SrMgAsH [P3m1, no. 156] / r2SCAN / max. k_t² 37.2 % / maximum longitudinal piezoelectric strain coefficient d 70.8 pC/N / largest e_33 over all crystal orientations 1.81 C/m² / max. clamped-film piezoelectric constant e31,f 1.47 C/m² / maximum longitudinal piezoelectric voltage coefficient 238.8 mV m/N / (e31,f²/ε)_max 12.5 GPa
zinc germanium nitride (ZnGeN2) [C222, no. 21] / HSE06 / calculated energy gap 2.9 eV; vs measured: ZnGeN2 (Pna21): band gap 3.2 eV
Pd5SbAs [P4/mmm, no. 123] / r2SCAN / formation energy -0.4 eV atom⁻¹
CoRuZnB2 [Amm2, no. 38] / r²SCAN+rVV10 / calculated energy gap 0.0 eV
La3Th5P8 [C2/m] / PBEsol, at 300 K with vibrations / PBEsol volume at 300 K including vibrational effects 25.35 A^3/atom
YRu2RhB2 [Cmmm] / r2SCAN / calculated energy gap 0.0 eV
WI4Br2 [C2/m, no. 12] / HSE06+D3 / mean atomic volume 32 A^3/atom
CaTiN2 [Pmmn] / r²SCAN+rVV10 with independent particles and HSE06's gap, at long wavelengths / static birefringence Δn (IPA) 0.128 / zero-frequency IPA refractive index n(0) 2.64
pyrite-type nickel diphosphide / PBEsol / theoretical density 5.10 g/cm^3 / density of states at the Fermi level 0.11 per eV per atom; vs measured: density 4.7 g/cm³ (pyrite)
Ca2La3Ge3 [P6_3/mcm, no. 193] / PBE / mean atomic volume 29 A^3/atom
braggite PdPt3S4 / r²SCAN+rVV10 / conduction-band effective mass 0.71 m0
NaBiTe2O8 [C2, no. 5] / PBEsol / formation energy -1.2 eV atom⁻¹
Mg3In2N4 [C2] / r²SCAN, averaged at 300 K / average effective mass of holes 1.49 m0
Ca2BN2Cl [R-3m, no. 166] / r2SCAN / mean atomic volume 18 A^3/atom; vs measured: Ca2BN2Cl (Pnma): volume 16.94 Å³/atom (diffraction)
CaLuTe2 [R-3m] / r2SCAN / 300 K resistivity of 8-nm-wide square nanowires calculated with the r²SCAN functional 49.7 μΩ·cm
SnGeI4 [P21/m] / r2SCAN / highest hole effective mass in any crystal direction 1.21 m0 / vertical energy spacing from the valence band edge to the next band below 0.12 eV / minimum CB to CB+1 separation ΔE_min around the CBM 0.00 eV / smallest energy separation to the next band among states near the valence band maximum 0.02 eV / energy separation between the CBM and the opposite-spin conduction band edge 0.00 eV / absolute VBM offset between spin channels 0.00 eV
zirconium pentatelluride (ZrTe5) [Cmcm, no. 63] / r²SCAN+rVV10 / Q_LSP (−ε′/ε″) at 633 nm 0.00 / R at 633 nm 47 %
zinc-blende beryllium telluride, carriers: holes / full matrix elements in PBEsol, on HSE06's bands / μ_h from full matrix elements 520 cm2/V·s
HfBeB [I4_1md, no. 109] / r2SCAN / mean atomic volume 11 A^3/atom
KNa(IO3)2 [R3, no. 146] / an optimally tuned hybrid (PBE-based) / optimally tuned α_SR 28.7 % / ⟨r²⟩ − ⟨r⟩² of the Wannier function used for tuning 2.38 Å²
NaPa3O8 [Cmmm] / r²SCAN+rVV10 / theoretical density 8.94 g/cm^3 / cohesive energy of the solid 7.46 eV atom⁻¹
LiRhTiO4 [Imma, no. 74] / HSE06 / calculated energy gap 2.7 eV
OsSiTe [P2/m, no. 10] / r2SCAN / magnetization M 0.0 μB/atom
Au2(SO4)3 [Cc, no. 9] / G0W0 with spin-orbit coupling / calculated energy gap 3.7 eV
antifluorite Li2Se [Fm-3m], temperature: 300, grain: 50 / Boltzmann equation in r²SCAN+rVV10 / average κ_L at 300 K (BTE, r2SCAN) 12.31 W/m-K / κ_lat along the lowest-conductivity axis (T = 300 K, BTE, r²SCAN) 12.31 W/m-K / highest-to-lowest directional ratio of lattice thermal conductivity κ_l at 300 K obtained by solving the BTE with r2SCAN force constants 1.00 / r2SCAN BTE mode-averaged phonon linewidth normalized by frequency at 300 K 1.6 % / off-diagonal share of the lattice thermal conductivity at 300 K from r2SCAN Boltzmann transport 2 % / vdW-corrected r2SCAN lattice thermal conductivity κ_lat with 50 nm grains at 300 K 6.6 W/m-K
LiAlSnS4 [I-4, no. 82] / r2SCAN / theoretical density 2.85 g/cm^3 / signed distance to the hull of all other phases (positive above) 37 meV atom⁻¹ / cohesive energy of the solid 3.91 eV atom⁻¹
RuBi4Br2 [C2/m, no. 12] / r²SCAN+rVV10 / vertical energy spacing from the valence band edge to the next band below 0.75 eV / minimum CB to CB+1 separation ΔE_min around the CBM 0.28 eV / smallest energy separation to the next band among states near the valence band maximum 0.21 eV / average in-plane electron effective mass 0.84 m0
Ta2O4ICl [Amm2, no. 38] / r²SCAN+rVV10 (remark: without LO-TO splitting) / top zone-centre optical mode 842 1/cm
LuBi2ReO8 [Cm] / r2SCAN / theoretical density 6.48 g/cm^3 / cohesive energy of the solid 5.20 eV atom⁻¹
Li3BN2 [C2/c] / r²SCAN+rVV10 / magnetization M 0.0 μB/atom
NaGeSbTe3 [P3m1, no. 156] / r²SCAN+rVV10 / theoretical density 5.61 g/cm^3 / signed distance to the hull of all other phases (positive above) 23 meV atom⁻¹ / cohesive energy of the solid 2.94 eV atom⁻¹; vs measured: Ge0.5Na0.5Sb0.5Te1.5 (alloy, cubic, Fm-3m): density 5.64 g/cm³ (X-ray density, metastable, quenched)
TiNiB [Cmcm], compare: mixture / RPBE against the same mixture / RPBE energy relative to the mixture of competing phases 60 meV atom⁻¹